Computed values

Crystal	Space group	Case	experiment	Theory	Remark	Result
In2GeSiO7	Cm	(001) in-plane biaxial strain of -2%	-	HSE06@PBE	-	computed direct band gap 4.551 eV
Ca4Al2Mn2O11	P4/mmm	-	-	PBE	not the ground state	formation energy -2.54 eV/atom
intermetallic Ti2Ta2Ru5Al	Amm2	uniaxial strain ∥ [001]: -2%	-	MACE-MPA-0 (machine-learned potential)	-	energy relative to the unstrained structure 4.789 meV per atom; uniaxial tensile stress (negative in compression) -5.128 GPa
Ga3Al3As2N4	Cm	-	-	HSE06@PBE	-	computed direct band gap 2.889 eV
intermetallic CePdGa6	P4/mmm	-	-	MACE-MPA-0 (machine-learned potential)	-	atomic volume 19.3 Å³/atom
ordered Cd0.6Zn0.4S	I4/mmm	-	-	SevenNet-l3i5 (machine-learned potential)	-	lowest zone-centre optic mode frequency (negative when imaginary) -123.0 1/cm
KNaSbNbO6	F-43m	-	-	PBEsol	doubtful	reciprocal of the direction-averaged inverse hole effective mass 1.435 m_e
WP2 (tungsten phosphide)	Cmc21	[010]–[001] shear strain: +1.2%	-	PET-MAD-S 1.6 (machine-learned potential)	-	energy relative to the unstrained structure 0.854 meV per atom; tangential stress 1.512 GPa
Cd2ZnS2Se	P3m1	uniaxial strain ∥ [11-20]: +2.4%	-	PBE	doubtful	average ε∞ 6.744; zero-frequency electronic refractive index (directional average) 2.597
Pt3Ni5Ge3Si5	Pm	(001) in-plane biaxial strain of +1.5%	-	PBEsol	-	a-axis lattice constant 5.415 angstrom; b lattice parameter 3.530 angstrom; c-axis lattice parameter 11.47 angstrom; mass per unit volume 9.366 g/cm^3; nearest-neighbor distance averaged over all atoms 2.348 angstrom; smallest first-neighbour distance of nickel 2.243 angstrom
ZrSnS4 (zirconium tin sulfide)	-	two-dimensional (2D) nanosheet	-	HSE06@PBE	-	electron affinity (EA) 5.99 eV
InN (indium nitride)	F-43m	-	band gap = 0.61 eV (zincblende, direct)	HSE06	-	computed direct band gap 0.444 eV
Ta2NbN3	P-62m	-	-	r2SCAN	-	formation energy -1.38 eV/atom
Pb2FeNbO6	Pmm2	-	-	PET-OMat-S (machine-learned potential)	-	atomic volume 14.5 Å³/atom
Rb2FCl	Pma2	uniaxial strain ∥ [100]: -0.5%	-	PBE	-	a-axis lattice constant 6.269 angstrom; b lattice parameter 6.452 angstrom; c-axis lattice parameter 6.520 angstrom; mass per unit volume 2.838 g/cm^3; nearest-neighbor distance averaged over all atoms 2.852 angstrom; smallest first-neighbour distance of chlorine 3.152 angstrom
Cu	Fm-3m	-	bulk modulus = 136.2 GPa (fcc, 300 K, electromagnetic acoustic resonance)	r2SCAN	-	compression modulus 164 GPa
LiNbS3 (lithium niobium sulfide)	R-3c	-	-	PBEsol	doubtful	N(E) within ~0.2 eV of EF 0.107 states/eV per atom
GaAl2As3 (gallium aluminum arsenide)	P3m1	-	-	PBEsol	doubtful	average ε∞ 10.82; zero-frequency electronic refractive index (directional average) 3.289
LaBiFe2O6	R32	-	-	PBE	-	magnetization M 0.65 μB/atom
Zr3SiO8	R-3m	-	-	PBE	-	formation energy -3.03 eV/atom
monoclinic ZrO2	P21/c	[010]–[001] shear strain: +3.6%	-	PET-OMat-S (machine-learned potential)	-	energy relative to the unstrained structure 3.891 meV per atom; tangential stress 2.847 GPa
ScInAl2O6 (scandium indium aluminum oxide)	R3	(11-20) plane strained biaxially by +2%, remaining dimensions unchanged	-	HSE06	doubtful: the step to a band edge, which was taken from another method's bands, may not hold here	computed band-gap energy 5.06 eV
Tl3CrF6 (thallium chromium fluoride)	Fm-3m	-	-	PBE+U	-	formation energy -2.46 eV/atom
HfTi2VO8	Cmmm	+1.6% biaxial strain in the (010) plane, other dimensions held	-	PBE	-	magnetization M 0.08 μB/atom